Computed values

compound & symmetry & system & theory & remark & result & experiment \\
\hline
GeGaSbTe$_4$ & - & two-dimensional (2D) nanosheet, +1.2% biaxial strain in its plane & PET-OMAD-S (machine-learned potential) & - & elastic strain energy 1.622 meV/atom; mean normal membrane stress (tension positive) 1.016 N/m & - \\
rhombohedral In$_3$AlP$_2$Sb$_2$ & R3m & -0.5% uniaxial strain along [11-20] & DFT (PBE) & - & elastic strain energy 0.070 meV/atom; uniaxial stress σ (positive in tension) -0.228 GPa & - \\
wurtzite InN & - & - & revPBE & - & atomic volume 16.4 Å3/atom & volume 15.39 Å³/atom (diffraction) \\
trigonal ordered Hf$_{0.25}$Zr$_{0.75}$Se$_2$ & P$\bar{3}$m1 & +1.6% biaxial strain in the (0001) plane & PBE+D3(BJ) & doubtful: the gap is so narrow that the bands may be crossed or inverted & calculated E$_{gap}$ 0.12 eV & - \\
Heusler Co2MnGa & Fm-3m & +4.5% uniaxial strain along [110], other dimensions held & DFT (PBEsol) & - & calculated E$_{gap}$ 0.00 eV & unstrained Co2MnGa (Fm-3m): band gap 0 eV (a metal, no gap) \\
orthorhombic Pb$_2$ZrTiO$_6$ & Amm2 & +2% uniaxial strain along [010] & DFT (PBE) & - & elastic strain energy 2.209 meV/atom; uniaxial stress σ (positive in tension) 2.450 GPa & - \\
monoclinic Cd$_2$Hg$_2$SeTe$_3$ & Cm & - & RPBE & - & atomic volume 36.6 Å3/atom & - \\
CrOBr & - & two-dimensional (2D) nanosheet, -3% biaxial strain in its plane & PBE+U & - & ionization potential 5.94 eV & - \\
tetragonal V$_2$CN & P4/mmm & -0.8% biaxial strain in the (110) plane & PBE+D2 & - & D(E) averaged from about 0.2 eV below to about 0.2 eV above E$_F$ 0.645 states/eV per atom; Fermi velocity averaged over the Fermi surface 4.608 10⁵ m/s; elastic strain energy 2.548 meV/atom; average in-plane stress (σ$_{xx}$ + σ$_{yy}$)/2 (tensile > 0) -6.057 GPa & - \\
GeSiO4 & Cmmm & +1% uniaxial strain along [001] & PET-OMat-S (machine-learned potential) & - & elastic strain energy 1.286 meV/atom; uniaxial stress σ (positive in tension) 4.542 GPa & - \\
tetragonal ordered Hf$_{0.25}$Zr$_{0.75}$O$_2$ & I$\bar{4}$2m & -3.6% biaxial strain in the (001) plane, other dimensions held & DFT (PBE) & - & calculated E$_{gap}$ 4.37 eV & - \\
trigonal Ni$_5$Cu$_3$Al$_4$ & P3m1 & at 5 GPa & DFT (PBE) & - & calculated E$_{gap}$ 0.00 eV & - \\
hexagonal SnReS$_4$ & P$\bar{6}$m2 & - & DFT-LDA & - & formation energy -0.29 eV per atom & - \\
orthorhombic RbYOSe & Pmm2 & on the lattice of RbLaOSe & HSEsol & - & calculated direct band gap 1.474 eV & - \\
tetragonal Ni$_3$SiO$_5$ & P4/nmm & - & PBE+U & - & formation energy -1.87 eV per atom & - \\
GdNiGe & Pnma & - & PBE+U & - & formation energy -0.73 eV per atom & - \\